First-principles data

We ran DFT-r2SCAN on the (11-20) surface of ordered Si0.5Ge0.25Sn0.25 in P3m1 (4.1 Å film, hydrogen-capped) and found that its γ (relative to bulk and molecular H2) is 0.207 J/m^2.
When GeS (Pnma) is measured, the band gap is 1.6 eV (nanostructure, 60 layers, absorption edge). When a sheet of orthorhombic GeS in Pnma (1 layer) is calculated with DFT-HSE06, the calculated energy band gap is 2.35 eV.
When the Sn_Al defect (site 2 of 2) in ordered In0.25Ga0.25Al0.5Sb in P1 (1 in 8) is calculated with DFT-PBEsol (remark: doubtful: it includes the strain energy of another functional's geometry), the substitution energy E_sub is 0.72 eV.
When NiIr3 in Pm-3m is calculated with SevenNet-l3i5 (machine-learned potential), the cell volume per atom is 13.6 Å3/atom.